formula	symmetry	case	functional	remark	result	lab value
TaFe3	P4/mmm	-	DFT (r2SCAN)	-	cell volume per atom 12.8 Å³ per atom	-
Cu2AgIn3	P-4m2	-	DFT (r2SCAN)	-	magnetization M 0.00 μ_B/atom	-
LiScNb2Fe4P4	Pmma	-	DFT (r2SCAN)	-	cell volume per atom 13.7 Å³ per atom	-
SrV4O10	P-1	-	r²SCAN+U	-	cell volume per atom 12.8 Å³ per atom	-
HfTaCo2	Fm-3m	-	DFT (r2SCAN)	-	mass density 13.11 g cm⁻³; decomposition energy (negative if stable) 44 meV atom⁻¹; cohesive energy 6.21 eV/atom; electronic DOS g(E_F) 0.80 per eV per atom	-
half-Heusler ScNiSb	F-43m	(110) slab, nonmagnetic calculation	DFT (r2SCAN)	-	VBM depth below vacuum 3.90 eV	-
Ag2HfO3	R-3c	-	DFT (r2SCAN)	-	mass density 8.21 g cm⁻³; decomposition energy (negative if stable) 29 meV atom⁻¹; cohesive energy 5.38 eV/atom	-
SrV2O4Se2	P1	-	DFT (r2SCAN)	-	cell volume per atom 17.0 Å³ per atom	-
K2SnTe3	C2/m	(201) slab	DFT (r2SCAN)	-	surface energy per unit area 0.08 J m⁻²	-
NiPd2	Immm	-	DFT (r2SCAN)	-	mass density 10.91 g cm⁻³; cohesive energy 4.27 eV/atom; electronic DOS g(E_F) 0.79 per eV per atom	-
CrVO3	P1	-	r²SCAN+U	-	E_form -2.44 eV/atom	-
Cu2TiO4	C2/c	-	DFT (r2SCAN)	-	maximum local magnetic moment 0.65 μ_B; saturation magnetization 0.00 T; min(E_non-FM) − E_FM -3 meV per magnetic atom	-
Fe3(HPO4)(H2PO4)(OH)6·6H2O	P1	-	r²SCAN+U+rVV10	-	maximum local magnetic moment 4.04 μ_B; saturation magnetization 0.00 T; min(E_non-FM) − E_FM -89 meV per magnetic atom	-
BaMgSn2Se6	P-62m	-	DFT (r2SCAN)	-	cell volume per atom 30.5 Å³ per atom	-
ZrTiVO6	P212121	-	r²SCAN+U	-	mass density 5.04 g cm⁻³	-
Sn4Ge	Imma	(107) surface	DFT (r2SCAN)	-	workfunction 4.58 eV	-
Li3Be2(PO4)F4	R3	-	DFT (r2SCAN)	-	bulk modulus B 75 GPa	-
Pd3Si2S6	R-3m	-	hybrid DFT (HSE06)	-	calculated E_gap 2.40 eV	-
MgSi2Se5	C2/m	-	r²SCAN+rVV10	-	cell volume per atom 24.3 Å³ per atom	-
ScBi3As4	P3m1	-	r²SCAN+rVV10	-	E_form -0.39 eV/atom	-
In2Te5(I)	Cc	-	r²SCAN+rVV10	-	calculated E_gap 1.05 eV	-
Ti8Si	Cm	-	DFT (r2SCAN)	the magnetic order is undecided	magnetization M 0.00 μ_B/atom	-
La3O4	Pnma	-	DFT (r2SCAN)	-	E_form -3.44 eV/atom	-
PbCrO4	P21/c	-	r²SCAN+rVV10	-	cell volume per atom 14.3 Å³ per atom	volume = 14.62 Å³/atom (diffraction)